{"compound": "Sc4Al2O", "space_group": "I4/mmm", "method": "DFT (PBEsol)", "volume [Å^3/atom]": 19}
{"compound": "NiMo7", "space_group": "P2/m, monoclinic", "method": "DFT (PBEsol)", "enthalpy of formation [eV/atom]": 0.1}
{"compound": "RuMo2Te4", "space_group": "P-1, triclinic", "method": "HSE06 hybrid DFT", "calculated band gap E_g [eV]": 0.5}
{"compound": "Co5MoTa6", "space_group": "Immm, orthorhombic", "method": "DFT (PBEsol)", "remark": "not the ground state", "volume [Å^3/atom]": 14}
{"compound": "CoIrNi6", "space_group": "P4/mmm, tetragonal", "method": "MACE-MPA-0 (machine-learned potential)", "remark": "without LO-TO splitting", "ω_max(Γ) [cm^-1]": 245}
{"compound": "moissanite-6H (SiC)", "method": "DFT-LDA", "volume [Å^3/atom]": 10, "observed": "volume 10.36 Å³/atom (6-layer polytype, diffraction)"}
{"compound": "SbS2", "space_group": "C2/m, monoclinic", "system": "under biaxial strain of -3% in the (001) plane", "method": "r2SCAN+D3(BJ)", "electron band mass [m0]": 0.35}
{"compound": "CTe2", "space_group": "R-3c", "system": "at 1 GPa", "method": "HSE06+D3", "calculated band gap E_g [eV]": 1.3}
{"compound": "Ta2Sn3Te10", "space_group": "P-3m1", "method": "rev-vdW-DF2", "volume [Å^3/atom]": 30}
{"compound": "Mn7CuO8", "space_group": "P4/mmm", "method": "MACE-MPA-0 (machine-learned potential)", "remark": "not the ground state", "C44 [GPa]": 71.35, "ν (Hill average)": 0.374, "longitudinal wave speed c_L in a polycrystal [km/s]": 6.272, "shear sound speed (polycrystalline) [km/s]": 2.812, "Θ_D (elastic) [K]": 419.0}
{"compound": "CBr2Se4", "space_group": "Pna21, orthorhombic", "method": "r2SCAN+rVV10", "volume [Å^3/atom]": 27, "observed": "volume 26.82 Å³/atom (diffraction)"}
{"compound": "AuCu2Fe", "space_group": "R-3m, rhombohedral", "method": "PET-OMat-S (machine-learned potential)", "remark": "without LO-TO splitting", "ω_max(Γ) [cm^-1]": 257}
{"compound": "Cr2W4NbZrN4", "space_group": "I4mm, tetragonal", "system": "uniaxial ε_[001] = +2.4%, ε_⊥ = 0", "method": "r2SCAN meta-GGA", "remark": "doubtful", "strain energy [meV per atom]": 9.786}
{"compound": "HgFeLa2O6", "space_group": "R-3, rhombohedral", "system": "ordering with R-3 symmetry, 57% of pairs unlike", "method": "PET-OMat-S (machine-learned potential)", "volume [Å^3/atom]": 14}
{"compound": "InNi3Sn3", "space_group": "Cm", "method": "r2SCAN meta-GGA", "mean In-site bond distance (CN = 12) [Å]": 3.025}
{"compound": "Ag3Ni4Ir", "space_group": "P3m1, trigonal", "method": "DFT (PBEsol)", "DOS within ~0.2 eV of E_F [states/eV per atom]": 1.284, "spin polarisation near the Fermi level [%]": -55.18, "highest spin magnetic moment among all atomic sites [μB]": 0.703}
{"compound": "PtAlIn", "space_group": "P4/nmm", "system": "+2.25% uniaxial strain along [100]", "method": "r2SCAN meta-GGA", "volume [Å^3/atom]": 20}
{"compound": "Co3Ni", "space_group": "P4/nmm, tetragonal", "method": "WC", "remark": "doubtful: it includes the strain energy of another functional's geometry", "enthalpy of formation [eV/atom]": 0.0}
{"compound": "ZrK2PoO6", "space_group": "P4/mmm, tetragonal", "system": "ordering with P4/mmm symmetry, 67% of pairs unlike", "method": "DFT-LDA", "DOS within ~0.4 eV of E_F [states/eV per atom]": 0.371}
{"compound": "NiCo4RuNb4", "space_group": "P4/mmm, tetragonal", "method": "PET-OMat-S (machine-learned potential)", "lowest optical-branch frequency at the BZ center (negative for an imaginary mode) [cm^-1]": 56.71}
{"compound": "SnZrSi6C4Ge4", "space_group": "Amm2, orthorhombic", "method": "rSCAN", "DOS within ~0.4 eV of E_F [states/eV per atom]": 0.238}
{"compound": "SrCaPd2O6", "space_group": "Amm2", "system": "-2.4% uniaxial strain along [010], other dimensions held", "method": "HSE06 hybrid DFT", "calculated direct band gap [eV]": 2.195}
{"compound": "Bi4Sc2Ba3", "space_group": "C2/m, monoclinic", "system": "under biaxial strain of +0.75% in the (100) plane", "method": "DFT (PBEsol)", "remark": "doubtful: the gap is so narrow that the bands may be inverted", "direction-averaged hole mass m_h (harmonic mean) [m0]": 0.390}
{"compound": "P2Se5", "space_group": "C2/m", "method": "rev-vdW-DF2", "enthalpy of formation [eV/atom]": 0.0}